First-principles data

Al₂Ag₂PtRhTi₂ (No. 115); PBEsol; atomic volume 15 Å³/atom
B3PN2 (Cmcm); r2SCAN+rVV10; atomic volume 11 Å³/atom
MgCa₂BaSi₂O₈ (No. 147); rigid-ion Morse (force field); atomic volume 13 Å³/atom [measured: volume = 12.38 Å³/atom (diffraction)]
Ga₂RuCa (No. 62); r2SCAN+SOC; atomic volume 19 Å³/atom
TiWGe2Si2 (F222); PET-OMAD-S (machine-learned potential); atomic volume 14 Å³/atom
CdNa₂GeO₄ (No. 82); MACE-MPA-0 (machine-learned potential); atomic volume 15 Å³/atom
Pd₂Mg (No. 62); PBEsol; atomic volume 15 Å³/atom
InCuS₂ (No. 62); PET-OMat-S (machine-learned potential); atomic volume 20 Å³/atom [measured: InCuS2 (I-42d): volume = 21.20 Å³/atom (diffraction)]